First-principles data

IrSb2 (space group P21/c) | HSE12 | calculated Eg (direct): 1.248 eV
monoclinic HfZr2S3Se3 (space group No. 8), 2D form, 2-layer slab | HSE06+D3(BJ) | calculated Eg (direct): 1.527 eV
orthorhombic ordered GaP0.2As0.6Sb0.2 (space group No. 44), (010) face, slab thickness = 6.1 Å | r²SCAN+D3(BJ) | calculated Eg (direct): 0.661 eV
monoclinic LaHS2 (space group No. 11), (100) face, slab thickness = 15.6 Å | HSEsol | calculated Eg (direct): 3.594 eV
V2O5 (space group C2/m) | HSE06+D3 | calculated Eg (direct): 3.548 eV; vs experiment: V2O5 (Pmmn): smallest direct gap 2.3 eV (powder, diffuse reflectance)
orthorhombic Zn2GaNO2 (space group No. 36), (100) face, slab thickness = 14.4 Å | DFT (PBEsol) | calculated Eg (direct): 1.326 eV
tetragonal Cu4ZrS4 (space group No. 121), (001) face, slab thickness = 5.3 Å | DFT-LDA | calculated Eg (direct): 1.947 eV
tetragonal BaMgBi2 (space group No. 129), (100) face, slab thickness = 4.7 Å | HISS+SOC | calculated Eg (direct): 0.393 eV
rhombohedral UO2F2 (space group No. 166), 2D form, 4-layer slab | LDA+SOC | calculated Eg (direct): 1.789 eV
trigonal CdHgZnTe3 (space group No. 156), (11-20) face, slab thickness = 9.0 Å | DFT (PBEsol) | calculated Eg (direct): 1.178 eV
GeBiTe3 (space group P-31m), sheet, 1 layer | GW (G0W0@r²SCAN) | calculated Eg (direct): 2.509 eV
Rb2HgO2 (space group I4/mmm), (110) surface, 8.7 Å film | HSE06 hybrid DFT | calculated Eg (direct): 3.494 eV
tetragonal SrGaAlSe4 (space group No. 125) | BEEF-vdW | calculated Eg (direct): 2.181 eV
monoclinic PbSnSTe (space group No. 11), (010) face, slab thickness = 6.5 Å | GW (G0W0@r²SCAN) | calculated Eg (direct): 1.586 eV
monoclinic BiAs3Se6 (space group No. 11), (010) face, slab thickness = 7.7 Å | HSE06 hybrid DFT | calculated Eg (direct): 1.257 eV
trigonal CaSn2Te3 (space group No. 164), (11-20) face, slab thickness = 8.9 Å | HSE06 hybrid DFT | calculated Eg (direct): 1.807 eV